DFT results

Experimentally, Mn3N2 (I4/mmm) has an ordered moment of 3.4 μB (for Mn, 11 K, neutron powder diffraction).
Task: estimate the r²SCAN result for eta-manganese(II) nitride.
Answer: largest atomic moment 3.39 μB, magnetisation 0.00 T, size of the spin polarisation at Fermi level 0.00 % and lead of parallel spins over the best other order -263 meV per magnetic atom

Task: estimate the r²SCAN result for AlCrSbO6 (space group No. 113) (remark: the magnetic order is undecided).
Answer: largest atomic moment 1.81 μB, magnetisation 0.26 T and lead of parallel spins over the best other order 0.0 meV per magnetic atom

Q: What does r²SCAN give for FeCoSi (space group No. 62)?
A: The largest atomic moment is 2.60 μB, the magnetisation is 1.20 T, the size of the spin polarisation at Fermi level is 46 % and the lead of parallel spins over the best other order is 41 meV per magnetic atom.

Task: estimate the r²SCAN result for Pr4FeSn8 (space group No. 25) (remark: 4f moments left out).
Answer: largest atomic moment 2.60 μB, magnetisation 0.00 T, size of the spin polarisation at Fermi level 0.00 % and lead of parallel spins over the best other order -58 meV per magnetic atom

Task: estimate the r²SCAN+U result for Mn3GeO6 (space group No. 146).
Answer: largest atomic moment 4.12 μB, magnetisation 0.34 T and lead of parallel spins over the best other order -30 meV per magnetic atom

Q: What does HSE give for Ca4MnO5 (space group C2/m)?
A: The largest atomic moment is 4.36 μB, the magnetisation is 0.00 T and the lead of parallel spins over the best other order is -5 meV per magnetic atom.

Task: estimate the r²SCAN result for C40 vanadium disilicide (remark: the magnetic order is undecided).
Answer: largest atomic moment 0.18 μB, magnetisation 0.06 T, size of the spin polarisation at Fermi level 16 % and lead of parallel spins over the best other order 1 meV per magnetic atom

Q: What does HSE give for V8O (space group No. 136)?
A: The largest atomic moment is 1.24 μB and the magnetisation is 0.11 T.

As measured, CrTe2 (P-3m1) has a saturation moment per atom of 0.7 μB (magnetisation).
Q: What does r²SCAN+rVV10 give for 1T-chromium ditelluride (remark: the magnetic order is undecided)?
A: The largest atomic moment is 2.96 μB, the magnetisation is 0.38 T, the size of the spin polarisation at Fermi level is 29 % and the lead of parallel spins over the best other order is 2.4 meV per magnetic atom.

Q: What does r²SCAN give for ScMn6AlGe5 (space group No. 187)?
A: The largest atomic moment is 2.46 μB, the magnetisation is 0.82 T, the size of the spin polarisation at Fermi level is 51 % and the lead of parallel spins over the best other order is 6.2 meV per magnetic atom.

Q: What does r²SCAN give for V2AlN (space group No. 194)?
A: The largest atomic moment is 0.72 μB, the magnetisation is 0.00 T, the size of the spin polarisation at Fermi level is 0.00 % and the lead of parallel spins over the best other order is -14 meV per magnetic atom.

Task: estimate the r²SCAN result for YZr4O9 (space group P1) (remark: the magnetic order is undecided).
Answer: largest atomic moment 0.16 μB, magnetisation 0.07 T and lead of parallel spins over the best other order 0.0 meV per magnetic atom